Calculated properties

## NiPdSb₂Sr in P4/nmm
GGA-PBEsol results
theoretical band gap: 0.00 eV

## ordered Mg₀.₅Cd₀.₂₅Hg₀.₂₅Se (112̄0) surface in P3m1, 10.7 Å film
HSEsol results
theoretical band gap: 2.13 eV

## ordered Cd₀.₈Zn₀.₂Se₀.₂Te₀.₈ (112̄0) surface in R3m, 4.5 Å film
HSE results
theoretical band gap: 2.78 eV

## MgNa₂Se₄Si in Fmm2
r²SCAN results
theoretical band gap: 2.00 eV

## AlIn₂Ir₂NiTi₃ in Amm2
r²SCAN results
theoretical band gap: 0.00 eV

## IrMgZn, (110) film, about 9 Å thick, with Cd for the outermost Mg
HSE results
theoretical band gap: 0.00 eV

## Al₃CuRu (110) surface in I4mm, 8.8 Å film
MVS results
theoretical band gap: 0.00 eV

## LaPtAuGa2 in P4/nmm, (110) surface, 4.4 Å film
r²SCAN results
theoretical band gap: 0.00 eV

## F₂Fr₂H₂Ni in Fmmm
DD-r²SCANH results
theoretical band gap: 5.30 eV

## MnP-type GeRh (001) surface, 12.9 Å film
WC results
theoretical band gap: 0.00 eV
experiment: bulk GeRh (Pnma): band gap = 0 eV (a metal, no gap)

## orthorhombic CKNS (010) surface, 9.9 Å film
HSE06@PBE results
theoretical band gap: 5.34 eV

## BCa₂Rh₆ (111) surface in Fm3̄m, 4.7 Å film
HSE results
theoretical band gap: 0.00 eV

## La₄N₂O, (11-20) film, about 9 Å thick (on the ordered crystal's own axes)
HSE results
theoretical band gap: 0.00 eV

## Co₃Ni₄V in I4/mmm
r²SCAN results
remark: doubtful
theoretical band gap: 0.00 eV

## Sc4HfN4 in R-3m, (10-11) surface, 5.5 Å film
HSE03 results
theoretical band gap: 0.00 eV

## AuBi₄Pd₂ (101̄1) surface in R3̄m, 7.8 Å film
HSE results
theoretical band gap: 0.00 eV